Calculated properties

## niobium ditelluride in R-3m, #166
r²SCAN+rVV10 results
volume per atom: 27 A^3/atom
experiment: NbTe2 (C2/m): volume = 26.20 Å³/atom (diffraction)

## Cu₄FeS₅ in Imm2, #44
DFT-PBE results
volume per atom: 18 A^3/atom

## Al₃Bi₅Br₁₂ in R32, #155
r²SCAN+D4 results
volume per atom: 37 A^3/atom

## BC₃Mg₂N₃ in P3m1, #156
r²SCAN+rVV10 results
volume per atom: 14 A^3/atom

## Cs5(N3)Se2 in C2/c
DFT-r2SCAN results
volume per atom: 36 A^3/atom

## lithium periodate in Cmmm, #65
DFT-r2SCAN results
volume per atom: 11 A^3/atom
experiment: LiIO4 (P21/c): volume = 14.40 Å³/atom (diffraction)

## MnNi₄Zr in F-43m, #216
DFT-r2SCAN results
volume per atom: 13 A^3/atom

## RbOH·2H₂O in Pmm2, #25
r²SCAN+rVV10 results
volume per atom: 9 A^3/atom

## thallium(III) fluoride in R-3c, #167
DFT-r2SCAN results
volume per atom: 16 A^3/atom
experiment: TlF3 (Pnma): volume = 12.25 Å³/atom (diffraction)

## F₇Gd₂Rb in Aem2, #39
DFT-PBE results
volume per atom: 15 A^3/atom

## Ca₂ISb in Pnma, #62
DFT-r2SCAN results
volume per atom: 34 A^3/atom

## ordered K₁.₅Na₀.₅S in P4₂/mcm, #132
r²SCAN+rVV10 results
volume per atom: 31 A^3/atom

## BiBrCdO₂ in Cmcm, #63
r²SCANh results
volume per atom: 19 A^3/atom

## Cl₄CoMg in P2/m, #10
r²SCAN+U results
volume per atom: 23 A^3/atom

## Cd₂Li in Immm, #71
DFT-r2SCAN results
volume per atom: 19 A^3/atom

## As₄FeTa in Cm, #8
DFT-PBE results
volume per atom: 17 A^3/atom

## AgCl₃Mn in Pm-3m, #221
r²SCAN+U results
volume per atom: 24 A^3/atom

## F₄LiW in P2/c, #13
r²SCAN+U results
volume per atom: 12 A^3/atom

## CrF₆Nb in R-3, #148
r²SCAN+rVV10 results
volume per atom: 13 A^3/atom
experiment: CrF6Nb (I4/mmm): volume = 16.22 Å³/atom (293 K, diffraction)

## Co₂IO₆ in R3, #146
DFT-r2SCAN results
volume per atom: 11 A^3/atom

## rubidium germanium bromide in I4/mcm, #140
r²SCAN+rVV10 results
volume per atom: 32 A^3/atom
experiment: RbGeBr3 (Pna21): volume = 34.80 Å³/atom (diffraction)

## CIr₃Ti₅ in P6₃/mcm, #193
DFT-r2SCAN results
volume per atom: 14 A^3/atom

## beryllium chloride in Ia-3d, #230
DFT-r2SCAN results
volume per atom: 26 A^3/atom
experiment: BeCl2 (Ibam): volume = 22.58 Å³/atom (diffraction)

## CsLuSe2 in P63/mmc
HSEsol results
volume per atom: 30 A^3/atom

## Li4BN2(N3) in P4/mmm
r²SCAN+rVV10 results
volume per atom: 12 A^3/atom

## ditantalum boride in I4/mcm, #140
DFT-r2SCAN results
volume per atom: 14 A^3/atom
experiment: volume = 13.56 Å³/atom (diffraction)

## Cs₂O₆SiTe in P-31c, #163
r²SCAN+rVV10 results
volume per atom: 19 A^3/atom

## hexagonal InSc₃ in P6₃/mmc, #194
DFT-PBE results
volume per atom: 23 A^3/atom
experiment: volume = 23.13 Å³/atom (diffraction)

## CdCl₆Cs₂Pd in I4/mmm, #139
r²SCAN+rVV10 results
volume per atom: 28 A^3/atom

## Hg₄Pt in Im-3m, #229
DFT-PBE results
volume per atom: 26 A^3/atom
experiment: volume = 23.83 Å³/atom (diffraction)

## cubic perovskite cesium calcium fluoride in Pm-3m, #221
r²SCAN+rVV10 results
volume per atom: 18 A^3/atom

## CdCoO₆Tc₂ in R3, #146
r²SCAN+U results
volume per atom: 11 A^3/atom